Simulation summary

HSE06 gives hexagonal Rb3AuS (space group No. 194) a calculated least direct gap of 2.64 eV.
HSE06+D3 gives CoO(OH) (space group R3m) a calculated least direct gap of 4.28 eV and a density of 5.09 g/cm³. Measurements on CoO(OH) (R-3m) find a density of 4.72 g/cm³.
r²SCAN predicts that cubic RhAsS (space group No. 198) has a calculated least direct gap of 1.76 eV.
HSE06 predicts that rhombohedral AgF (silver monofluoride) (space group No. 166) has a calculated least direct gap of 2.99 eV. In the lab, AgF (Fm-3m) shows a smallest direct gap of 4.63 eV (single crystal, direct transition at zone centre).
HSE06 predicts that rhombohedral Cs4Sn3Br12 (space group No. 166) has a calculated least direct gap of 0.79 eV.
HSE06 gives trigonal Cr3TeI3Br4 (space group No. 156) a calculated least direct gap of 1.94 eV.
r²SCAN+D4 gives cubic SICl3 (space group No. 217) a calculated least direct gap of 2.57 eV.
HSE06 predicts that monoclinic MgAl2H8 (magnesium tetrahydroaluminate) (space group No. 5) has a calculated least direct gap of 3.85 eV.
r²SCAN+rVV10 gives tetragonal Rb3HgBr5 (space group No. 140) a calculated least direct gap of 2.63 eV.
r²SCANh gives monoclinic KNO (space group No. 12) a calculated least direct gap of 4.79 eV, a density of 2.42 g/cm³ and an energy above competing phases of 8 meV/atom.
HSE06 gives orthorhombic LiMgInO3 (space group No. 44) a calculated least direct gap of 4.58 eV, a density of 5.27 g/cm³ and an energy above competing phases of 16 meV/atom.
HSE06 predicts that trigonal NaLiSiF6 (space group No. 149) has a calculated least direct gap of 10.22 eV, a density of 2.76 g/cm³ and an energy above competing phases of -5 meV/atom.
HSE06 gives orthorhombic ZrCl3 (zirconium(III) chloride) (space group No. 59) a calculated least direct gap of 1.23 eV.
HSEsol predicts that orthorhombic Cs4RbBr5 (space group No. 71) has a calculated least direct gap of 5.43 eV, a density of 3.72 g/cm³ and an energy above competing phases of 3 meV/atom.
HSE06 predicts that monoclinic sodium metathioantimonite (space group No. 15) has a calculated least direct gap of 1.30 eV. In experiments on NaSbS2 (alloy, Fm-3m), the smallest direct gap is 2.0 eV (film, optical absorption).
HSE06 predicts that hexagonal LiSrP (space group No. 194) has a calculated least direct gap of 2.16 eV, a density of 3.15 g/cm³ and an energy above competing phases of -65 meV/atom.
r²SCAN+U predicts that triclinic Rb2V5O10 (space group No. 1) has a calculated least direct gap of 0.65 eV.
HSE06 predicts that monoclinic Li2BaHfSi2O8 (space group No. 12) has a calculated least direct gap of 5.99 eV, a density of 4.72 g/cm³ and an energy above competing phases of 77 meV/atom.
r²SCAN+rVV10 gives tetragonal Bi2ZnB2O7 (bismuth zinc oxyborate) (space group No. 113) a calculated least direct gap of 2.86 eV.
HSE06 predicts that rhombohedral AgBiP2Se6 (space group No. 146) has a calculated least direct gap of 2.36 eV. Experimentally, AgBiP2Se6 (R-3) has a smallest direct gap of 1.67 eV (at 20 K, by thermoreflectance, on a thin flake).
HSE06 gives YAcCl6 (space group P-6) a calculated least direct gap of 5.86 eV.
r²SCAN predicts that orthorhombic BaSrScAlTe5 (space group No. 36) has a calculated least direct gap of 1.44 eV.
HSE06 gives trigonal BiSnBr2 (space group No. 164) a calculated least direct gap of 0.36 eV.
HSE06 gives monoclinic LaWN3 (lanthanum tungsten nitride) (space group No. 15) a calculated least direct gap of 3.45 eV. When LaWN3 (R3c) is measured, the smallest direct gap is 2.2 eV (powder).